Simulation summary

Q: What does r2SCAN meta-GGA give for rhombohedral Zn17Y2 (R-3m, No. 166) ((0001) in-plane biaxial strain of +2.4%)?
A: The V/N is 16.1 A^3/atom.
Measurements on unstrained Zn17Y2 (R-3m) find a volume of 16.07 Å³/atom (diffraction).

Q: What does r2SCAN meta-GGA give for Ba2AlTaO6 (Fm-3m)?
A: The V/N is 12.7 A^3/atom.

Q: What does r2SCAN+rVV10 give for hexagonal Ga3CoSc3Ge2 (P-62m, No. 189) (+1.5% [1-100] uniaxial strain)?
A: The V/N is 16.6 A^3/atom.

Q: What does DFT (PBEsol) give for trigonal NbHfCGe (P-3m1, No. 164) ((11-20) in-plane biaxial strain of -1.2%)?
A: The V/N is 14.6 A^3/atom.